Simulation summary

rock-salt PbTe; revPBE; lattice parameter a 6.630 Å [lab value: a = 6.46 Å (cubic, 298 K)]
yellow-phase CsI3Pb; rVV10; volume per atom 45 Å³/atom [lab value: volume 47.46 Å³/atom (295 K, diffraction)]
vanadium chloride VCl3 (space group R-3, no. 148); vdW-DF3-opt2; heat of formation -1.5 eV atom⁻¹ [lab value: formation enthalpy -137 kcal/mol (298 K)]
scheelite-type MoO4Pb, at the r2SCAN geometry; HSE06 with spin-orbit coupling; computed band gap 3.6 eV